Zn3STe2 (I-4m2) by DFT-PBE (remark: without LO-TO splitting) => highest Γ-point phonon frequency 244 cm^-1
NbTaP2 (P4/mmm) by MACE-MPA-0 (machine-learned potential) (remark: without LO-TO splitting) => highest Γ-point phonon frequency 280 cm^-1
PdCdF6 (R-3) by DFT-PBEsol (remark: without LO-TO splitting) => highest Γ-point phonon frequency 575 cm^-1
alpha-quartz SiO2 (P3_121) by DFT-PBEsol (remark: without LO-TO splitting) => highest Γ-point phonon frequency 1140 cm^-1; vs experiment: highest zone-centre phonon 1157 cm⁻¹ (1.5 K, infrared reflectivity fit)
CaCrO4 (I41/amd) by DFT-PBEsol (remark: without LO-TO splitting) => highest Γ-point phonon frequency 942 cm^-1
zinc-blende CdS (F-43m), -1.2% biaxial strain in the (001) plane by DFT-PBEsol (remark: without LO-TO splitting) => highest Γ-point phonon frequency 242 cm^-1; vs experiment: CdS (F-43m): highest zone-centre phonon 246 cm⁻¹ (film, 4.1 nm, 100 K, in situ resonant Raman)
TiHfSi (F-43m) by PET-OMat-S (machine-learned potential) (remark: without LO-TO splitting) => highest Γ-point phonon frequency 243 cm^-1
NbTaB2 (P4/mmm) by DFT-PBEsol (remark: without LO-TO splitting) => highest Γ-point phonon frequency 606 cm^-1
Cu3OI (Pm-3m) by MACE-MPA-0 (machine-learned potential) (remark: without LO-TO splitting) => highest Γ-point phonon frequency 152 cm^-1
beta1-NiZn (P4/mmm) by DFT-PBEsol (remark: without LO-TO splitting) => highest Γ-point phonon frequency 267 cm^-1
ScAlN2 (P3m1) by DFT-PBEsol (remark: without LO-TO splitting) => highest Γ-point phonon frequency 662 cm^-1
hexagonal close-packed Mg, +3% biaxial strain in the (10-10) plane by PET-OMAD-S (machine-learned potential) (remark: without LO-TO splitting) => highest Γ-point phonon frequency 236 cm^-1; vs experiment: unstrained Mg (hcp, P63/mmc): highest zone-centre phonon 7.23 THz (290 K, Γ3+ mode, from force-constant fit to measured phonon data)
WCuAgTi (P4mm) by DFT-PBEsol (remark: without LO-TO splitting) => highest Γ-point phonon frequency 252 cm^-1
VGeSi (I4mm) by PET-OMAD-S (machine-learned potential) (remark: without LO-TO splitting) => highest Γ-point phonon frequency 339 cm^-1
AlYGe (I4_1md) by DFT-PBEsol (remark: without LO-TO splitting) => highest Γ-point phonon frequency 403 cm^-1
Mg2CaSb2 (P-3m1) by DFT-PBEsol (remark: without LO-TO splitting) => highest Γ-point phonon frequency 244 cm^-1
zinc-blende InSb (F-43m) by PET-OMAD-S (machine-learned potential) (remark: without LO-TO splitting) => highest Γ-point phonon frequency 175 cm^-1; vs experiment: highest zone-centre phonon 184.8 cm⁻¹
ZnMgSe2 (P3m1), -1% biaxial strain in the (0001) plane by DFT-PBEsol (remark: without LO-TO splitting) => highest Γ-point phonon frequency 295 cm^-1
Li2GeN2 (I4/mmm) by DFT-PBEsol (remark: without LO-TO splitting) => highest Γ-point phonon frequency 952 cm^-1
BN (F-43m), +1.5% uniaxial strain along [110] by DFT-PBEsol (remark: without LO-TO splitting) => highest Γ-point phonon frequency 1050 cm^-1; vs experiment: unstrained BN (F-43m): highest zone-centre phonon 1054 cm⁻¹
Al2RhTa (P4/mmm) by DFT-r2SCAN (remark: without LO-TO splitting) => highest Γ-point phonon frequency 366 cm^-1
Zn3S2Se (I-4m2) by DFT-PBEsol (remark: without LO-TO splitting) => highest Γ-point phonon frequency 320 cm^-1
HgZnS2 (P3m1) by DFT-PBE (remark: without LO-TO splitting) => highest Γ-point phonon frequency 308 cm^-1
Al2NbTi (I-4m2) by DFT-PBEsol (remark: without LO-TO splitting) => highest Γ-point phonon frequency 354 cm^-1
matlockite-type CaFCl by DFT-PBEsol (remark: without LO-TO splitting) => highest Γ-point phonon frequency 339 cm^-1
In2Cu (I4/mcm), on the lattice of AgIn2 by DFT-PBEsol (remark: without LO-TO splitting) => highest Γ-point phonon frequency 118 cm^-1
AlGa2Sb3 (I-4m2) by PET-OMat-S (machine-learned potential) (remark: without LO-TO splitting) => highest Γ-point phonon frequency 321 cm^-1
GaBNP (P3m1) by PET-OMAD-S (machine-learned potential) (remark: without LO-TO splitting) => highest Γ-point phonon frequency 857 cm^-1
NbRuN2 (P-3m1) by DFT-PBEsol (remark: without LO-TO splitting) => highest Γ-point phonon frequency 658 cm^-1
KBiS2 (R-3m) by PET-OMAD-S (machine-learned potential) (remark: without LO-TO splitting) => highest Γ-point phonon frequency 246 cm^-1
TiZrO4 (I4_1/amd) by PET-OMAD-S (machine-learned potential) (remark: without LO-TO splitting) => highest Γ-point phonon frequency 892 cm^-1; vs experiment: TiZrO4 (zirconium titanate, Zr/Ti disordered, Pbcn): highest zone-centre phonon 790 cm⁻¹ (powder, Raman spectroscopy)
Al3PSb2 (P3m1) by DFT-PBEsol (remark: without LO-TO splitting) => highest Γ-point phonon frequency 413 cm^-1